| crystal | symmetry | case | method | remark | result | experimental value |
|---|---|---|---|---|---|---|
| Ge2Te5Ti2 | P-3m1 | - | rev-vdW-DF2 | - | cell length a 3.813 angstrom; lattice constant c 18.55 angstrom; density ρ 6.251 g/cc; mean distance to the closest neighbouring atom 2.821 angstrom; shortest bond length from Ge to its first coordination sphere 2.909 angstrom; longest Ge–neighbour distance in the first coordination sphere 2.909 angstrom | - |
| BrCsF | I4/mmm | (001) plane strained biaxially by +0.75% | PET-OMAD-S (machine-learned potential) | - | E_strain 0.371 meV/atom; mean biaxial stress (tension positive) 0.252 GPa | - |
| intermetallic WTa3 | P4/mmm | - | PW91 | - | average DOS within approximately ±0.2 eV of the Fermi level 1.042 states/eV per atom | - |
| Hf2GeSiO8 | Cmm2 | +3.6% shear strain between [001] and [100] | DFT (r2SCAN) | - | electron band mass 0.76 mₑ | - |
| C3Si2Ti | P3m1 | (0001) plane strained biaxially by -4.5% | PBE0 | - | theoretical minimum direct energy gap 2.517 eV | - |
| AgPS3 | C2/m | - | DFT-PBE | - | reciprocal of the direction-averaged inverse hole effective mass 1.276 mₑ | - |
| Ge2Pb2Se3Te | Pm | - | GLLB-SC | - | electron band mass 0.31 mₑ | - |
| 2H-indium(III) arsenide | - | - | PBEsol+D3(BJ) | without LO-TO splitting | top zone-centre optical mode 221 cm-1 | InAs (P63mc): highest zone-centre phonon = 217.2 cm⁻¹ (nanostructure, 78 K, Raman scattering) |
| ordered Ga0.75Al0.25As | Pmm2 | +1% [100] uniaxial strain | GLLB-SC | - | theoretical energy gap 1.4 eV | Ga0.75Al0.25As (alloy, F-43m): band gap = 1.81 eV (film, 300 K, direct, reflectivity) |
| MoSeTe | P-6m2 | (0001) plane strained biaxially by +0.5% | DFT (LDA) | - | electron band mass 0.71 mₑ | - |
| CdZnSe2 | P3m1 | - | DFT-PBEsol | - | GH 19.27 GPa; Hill Young's modulus EH 51.88 GPa; C11 80.42 GPa; C12 43.73 GPa; C13 38.55 GPa | - |
| indium scandium oxide (InScO3) | R32 | - | DFT-PBE | doubtful | reciprocal of the direction-averaged inverse hole effective mass 1.458 mₑ | - |
| sodium tin arsenide (NaSn2As2) | R-3m | +1.2% [1-100] uniaxial strain | PET-OMAD-S (machine-learned potential) | - | E_strain 0.693 meV/atom; axial stress under uniaxial loading (tensile positive) 0.697 GPa | - |
| BrClN2Ti2 | Pmm2 | (001) plane strained biaxially by -0.75% | DFT (LDA) | - | E_strain 1.550 meV/atom; mean biaxial stress (tension positive) -2.040 GPa | - |
| InGaAlN3 | Cc | - | DFT-PBEsol | - | cell volume per atom 12 Å³/atom | - |
| magnesium manganese telluride (MgMnTe2) | Cm | - | hybrid DFT (HSE06) | - | magnetic moment per atom 0.0 μ_B/atom | - |
| intermetallic AuZn | R-3m | - | DFT-PBE | - | theoretical energy gap 0.0 eV | AuZn (CsCl type, Pm-3m): band gap = 0 eV (a metal, no gap) |
| bismuth antimonide | P4/mmm | Pm before optimization | DFT (r2SCAN) | - | formation enthalpy 0.1 eV per atom | - |
| hafnium orthosilicate | P-3m1 | at the lattice parameters of GeSiO4 | DFT-PBE | doubtful | mean bond length between the Hf site and its 4 nearest neighbours 1.806 angstrom | - |
| barium magnesium phosphide (BaMg2P2) | P-3m1 | +2.25% equibiaxial strain in (0001), other strain components zero | HSE06@PBE | - | theoretical energy gap 1.8 eV | - |
| CCaFKO3 | P-6m2 | (0001) plane strained biaxially by -1% | HSE06@PBE | - | theoretical minimum direct energy gap 6.211 eV | - |
| CsCl-type GaRu | - | - | rVV10 | - | cell volume per atom 14 Å³/atom | volume = 13.64 Å³/atom (diffraction) |
| Al3As3Ga2N2 | Cm | - | DFT (r2SCAN) | doubtful: it includes the strain energy of another functional's geometry | formation enthalpy -0.5 eV per atom | - |
| Ge2HfO6Sn | P4/mmm | - | r²SCAN+rVV10 | - | formation enthalpy -1.7 eV per atom | - |
| aluminium nitride | P-6m2 | - | DFT (LDA) | - | C33 46.37 GPa; C44 41.65 GPa; ν (Hill average) 0.302 | AlN (P63mc): Poisson's ratio = 0.245 (ceramic, hot pressed, nearly 100% dense) |
| Sn3GeSi2N8 | Pm | +2% biaxial strain in the (001) plane | DFT-PBE | - | longest Si–neighbour distance in the first coordination sphere 1.876 angstrom; (001) out-of-plane strain -1.668 % | - |
| LiInTe2 | P3m1 | - | DFT (LDA) | doubtful | C44 5.96 GPa; ν (Hill average) 0.364; longitudinal acoustic velocity (polycrystalline average) 2.759 km s⁻¹; speed of sound (shear waves, polycrystal) 1.277 km s⁻¹; Debye temperature from elastic wave velocities 136.3 K | - |
| GaAlN2 | Cm | +2.4% biaxial strain in the (001) plane | HSE06@PBE | - | theoretical energy gap 3.7 eV | - |
| magnesium zinc aluminum oxide (MgZnAl4O8) | F-43m | +2.25% equibiaxial strain in (001), other strain components zero | PBE0@PBE | - | theoretical minimum direct energy gap 6.472 eV | - |
| Mn3Ir | P63/mmc | -2.25% uniaxial strain along [1-100] | PBE+SOC | - | average DOS within approximately ±0.2 eV of the Fermi level 1.095 states/eV per atom | - |
| lithium iron arsenide | P4/nmm | - | rev-vdW-DF2 | - | average DOS within approximately ±0.2 eV of the Fermi level 0.620 states/eV per atom; spin polarization ratio near the Fermi energy -36.15 %; largest atomic spin magnetic moment 0.309 μ_B | - |
| spinel magnesium gallium oxide | - | (001) plane strained biaxially by +1% | DFT-PBE | doubtful | reciprocal of the direction-averaged inverse hole effective mass 1.472 mₑ | - |